Computed values

- Ga3AlN3P (Pm), Si dopant on a Ga site (SiGa) (site 1 of 3), 1 in 12: r2SCAN meta-GGA lattice parameter a 5.398 Å, cell length b 3.323 Å, cell parameter along the c axis 5.824 Å, average of the 4 shortest interatomic distances from the doping site 1.898 Å, relative change in mean atomic volume -0.097 %
- WMo3Se8 (P-6m2), P dopant on a Se site (PSe) (site 3 of 4), 12.5% P: r2SCAN+D3(BJ) lattice parameter a 3.301 Å, cell parameter along the c axis 25.64 Å, average of the 3 shortest interatomic distances from the doping site 2.400 Å, relative change in mean atomic volume -1.576 %
- Ta3GeN (Cmcm), As dopant on a Ge site (AsGe), 1 in 6: r2SCAN meta-GGA lattice parameter a 3.326 Å, cell length b 10.57 Å, cell parameter along the c axis 8.144 Å, average of the 8 shortest interatomic distances from the doping site 2.686 Å, relative change in mean atomic volume 0.352 %
- Ba3HfSn2O9 (P-3m1): r2SCAN meta-GGA lattice parameter a 5.862 Å, cell parameter along the c axis 7.181 Å
- GeSiO4 (Cm): r2SCAN meta-GGA lattice parameter a 9.830 Å, cell length b 10.35 Å, cell parameter along the c axis 5.088 Å, β (conventional cell) 120.6 deg
- Al6PAs3Sb2 (Pm): r2SCAN meta-GGA lattice parameter a 7.115 Å, cell length b 4.109 Å, cell parameter along the c axis 10.06 Å, β (conventional cell) 90.03 deg
- Y8GaGe3Te4 (R-3m), Sn substituting for Ge, 1 in 6: r2SCAN meta-GGA lattice parameter a 8.494 Å, cell parameter along the c axis 21.53 Å, average of the 6 shortest interatomic distances from the doping site 3.016 Å, relative change in mean atomic volume 1.127 %
- Fe3Te8 (R-3), Cr dopant on a Fe site (CrFe), 1 in 9: r2SCAN meta-GGA lattice parameter a 9.265 Å, cell parameter along the c axis 11.07 Å, average of the 6 shortest interatomic distances from the doping site 2.747 Å, relative change in mean atomic volume 1.509 %
- Cu3Sn (P63/mmc), In dopant on a Cu site (InCu), 1 in 18: r2SCAN meta-GGA lattice parameter a 5.621 Å, cell parameter along the c axis 4.283 Å, average of the 12 shortest interatomic distances from the doping site 2.826 Å, relative change in mean atomic volume 4.122 %
- Tl2MoO4 (C2), W dopant on a Mo site (WMo), 1 in 4: r2SCAN meta-GGA lattice parameter a 10.47 Å, cell length b 6.501 Å, cell parameter along the c axis 8.051 Å, average of the 4 shortest interatomic distances from the doping site 1.783 Å, relative change in mean atomic volume 0.294 %
- delta-Al3Ni2 (P-3m1): r2SCAN meta-GGA lattice parameter a 4.007 Å, cell parameter along the c axis 4.863 Å [experimental value: a = 4.036, c = 4.9 Å]
- Tl4ZrS4 (C2/m), Zn substituting for Tl (4-fold site), 1 in 12: r2SCAN+rVV10 lattice parameter a 14.04 Å, cell length b 3.832 Å, cell parameter along the c axis 10.36 Å, average of the 4 shortest interatomic distances from the doping site 2.478 Å, relative change in mean atomic volume -0.478 %